First-principles data

formula, space group, system, theory, remark, result, measured
Ba4Ga4Se12Sn, P-421c, on the r2SCAN+rVV10 structure, HLE17, -, computed least direct gap 1.70 eV, band gap = 2.16 eV (tetragonal)
P2Pd3S8, P-3m1, -, LDA, -, lattice constant a 6.731 Å; lattice constant c 7.165 Å, "a = 6.836, c = 7.239 Å (diffraction)"
Ag3Ba4Ge20, Pm-3n, -, r2SCAN, -, cohesive energy 3.79 eV per atom, -
Cu3KS2, C2/m, -, HSE06, -, formation energy -0.61 eV per atom, -
tetragonal SiU3, -, -, revTPSS, -, lattice constant a 5.890 Å; lattice constant c 8.473 Å, "a = 6.033, c = 8.691 Å (tetragonal, X-ray diffraction)"
H4Mg10O18Si3, Pnn2, -, r2SCAN, -, elastic constant C33 291 GPa; elastic constant C44 92.6 GPa; elastic constant C66 92.3 GPa, -
K2CuGa3Se6, C2/c, -, r²SCAN0, -, lattice constant a 11.020 Å; lattice constant b 11.056 Å; lattice constant c 20.769 Å; cell angle β 97.69 degrees, -
ClCrO, Pmmn, -, BLYP, it relaxed far from the starting structure, lattice constant a 3.252 Å; lattice constant b 3.919 Å; lattice constant c 13.668 Å, a = 3.179 Å (on the paper's own axes)
hexagonal CrH, P63/mmc, -, BLYP, -, elastic constant C33 411 GPa; elastic constant C44 155 GPa; elastic constant C66 112 GPa, -
NaAsSe2, Pbca, -, optB88-vdW, -, lattice constant a 5.860 Å; lattice constant b 24.225 Å; lattice constant c 11.870 Å, "a = 5.83, b = 24.27, c = 11.82 Å (diffraction, on the paper's own axes)"
wurtzite InN, P63mc, -, RPBE, -, longitudinal speed of sound 5.30 km/s; transverse speed of sound 2.85 km/s; Debye temperature 371 K, "Debye temperature = 660 K (wurtzite, calorimetric, calorimetry)"
B15Na, Imma, -, BLYP, -, volume 8.1 Å³ per atom, volume = 7.92 Å³/atom (diffraction)
rutile F2Mn, P42/mnm, -, r2SCAN, -, volume 13.0 Å³ per atom, volume = 13.11 Å³/atom (diffraction)
CsHO, Cmc21, on the r2SCAN structure, AFQMC, -, cohesive energy 3.41 eV per atom, -
gray As, R-3m, -, vdW-DF2, it relaxed far from the starting structure, volume 28.7 Å³ per atom, "volume = 21.52 Å³/atom (299 K, diffraction)"
Zr2Ga, I4/mcm, -, HSE06, -, formation energy -0.52 eV per atom, "formation enthalpy = -160 kJ/mol (give or take 0.022, by direct synthesis calorimetry)"